1. CIN (space group Pmmn): DD-r2SCANH calculated band-gap energy 7.18 eV
2. Ir7Sn (space group Fm-3m): HSE03 density of states within about 0.2 eV of the Fermi energy 0.562 states/eV per atom
3. ordered Ta<sub>1.5</sub>Nb<sub>0.5</sub>O<sub>3</sub> (space group P-1), +1.2% strain applied along the [100] axis: r²SCAN cell parameter a 6.795 Å, length of lattice vector b 6.716 Å, c 6.728 Å, ρ<sub>calc</sub> 8.824 g/cm3, average nearest-neighbour interatomic distance 2.024 Å, minimum distance from Nb to its nearest neighbors 2.102 Å
4. ordered W<sub>0.75</sub>Mo<sub>0.25</sub>SeTe (space group Cm), uniaxially strained by +2% along [100], zero transverse strain: rev-vdW-DF2 calculated direct gap E<sub>g</sub>,dir 1.020 eV
5. ordered Cd<sub>0.2</sub>Hg<sub>0.8</sub>Se<sub>0.3</sub>S<sub>0.1</sub>Te<sub>0.6</sub> (space group Pm): r²SCAN formation enthalpy -0.26 eV/atom
6. AgAl<sub>5</sub> (space group P-3m1): EAM (force field) (remark: without LO-TO splitting) maximum zone-center phonon frequency (no LO-TO splitting) 298 1/cm
7. Bi<sub>2</sub>Cl<sub>8</sub>Hg<sub>3</sub>S<sub>2</sub> (space group C2/m), (100) biaxial strain, ε<sub>∥</sub> = +1.6%, ε<sub>⊥</sub> = 0: r2SCAN+rVV10 calculated band-gap energy 3.26 eV; vs experimental value: unstrained Bi2Cl8Hg3S2 (C2/m): band gap 3.26 eV (optical measurement)
8. CaMoF6 (space group R-3m): GGA-PBEsol density of states within about 0.2 eV of the Fermi energy 0.941 states/eV per atom, spin polarization around the Fermi energy 100 %, maximum atom-resolved spin moment 1.046 μB
9. Hf2Zr4MnSn2 (space group Amm2): MACE-MPA-0 (machine-learned potential) (remark: doubtful: it relaxed to a cell whose proportions differ from the given one's by over 8%) bulk modulus 99 GPa
10. IrTa<sub>7</sub> (space group Pm-3): r²SCAN bulk modulus 230 GPa
11. B<sub>2</sub>In<sub>2</sub>N<sub>5</sub>Sc (space group R3m): GGA-PBEsol formation enthalpy -0.24 eV/atom
12. B3 beryllium telluride, -2.4% strain applied along the [110] axis: GAM direction-averaged hole mass m<sub>h</sub> (harmonic mean) 0.284 mₑ, energy relative to the unstrained structure 4.423 meV/atom, applied uniaxial stress (σ > 0 for tension) -2.485 GPa
13. CuAu-type NiPt, under biaxial strain of -1.2% in the (100) plane: GGA-PBEsol c 3.534 Å, ρ<sub>calc</sub> 16.62 g/cm3, average nearest-neighbour interatomic distance 2.590 Å, minimum distance from Ni to its nearest neighbors 2.590 Å, maximum distance from Ni to its first-shell neighbors 2.710 Å, strain along the (100) plane normal 1.161 %
14. AgSr<sub>2</sub>Tl (space group P2<sub>1</sub>/m): r²SCAN volume per atom 34.2 A^3/atom
15. Ag<sub>2</sub>Se<sub>4</sub>SnSr (space group I-42m): LAK (remark: doubtful: it includes the strain energy of another functional's geometry) formation enthalpy -0.79 eV/atom
16. C<sub>8</sub>Si<sub>5</sub>W<sub>3</sub> (space group P3m1): PET-OMAD-S (machine-learned potential) elastic stiffness c44 68.31 GPa, VRH Poisson's ratio 0.310, longitudinal sound velocity v<sub>l</sub> (polycrystalline) 6.962 km/s, polycrystalline shear wave velocity 3.655 km/s, elastic Debye temperature θ<sub>D</sub> 543.6 K
17. Pb<sub>2</sub>STe<sub>2</sub>Zn (space group I4/mmm): HSE calculated band-gap energy 0.82 eV
18. O<sub>6</sub>RuTaTi (space group P4<sub>2</sub>nm), (001) biaxial strain, ε<sub>∥</sub> = -1.5%, ε<sub>⊥</sub> = 0: r²SCAN magnetic moment per atom 0.11 Bohr magnetons per atom
19. LuOBr (space group Pmmn): HSE06+D3(BJ) calculated band-gap energy 5.71 eV
20. C<sub>10</sub>H<sub>2</sub>Cl<sub>2</sub>O<sub>2</sub>S<sub>2</sub> (space group C2/c): SevenNet-0+D3(BJ) (machine-learned potential) (remark: doubtful: it relaxed to a cell whose proportions differ from the given one's by over 8%) volume per atom 14.1 A^3/atom
21. FeHf<sub>2</sub>Si (space group Cmcm): r2SCAN+rVV10 calculated band-gap energy 0.00 eV
22. AlGaP2Te4Se4 (space group P1), +1% uniaxial strain along [100]: HSE calculated direct gap E<sub>g</sub>,dir 1.504 eV, energy relative to the unstrained structure 0.391 meV/atom, applied uniaxial stress (σ > 0 for tension) 0.411 GPa
23. AgCoCuRu (space group Pmm2): r2SCAN+rVV10 volume per atom 13.5 A^3/atom
24. CrCo4Ga3 (space group P4/mmm), at 4 GPa: HISS density of states within about 0.2 eV of the Fermi energy 0.279 states/eV per atom, spin polarization around the Fermi energy -15.04 %, maximum atom-resolved spin moment 2.342 μB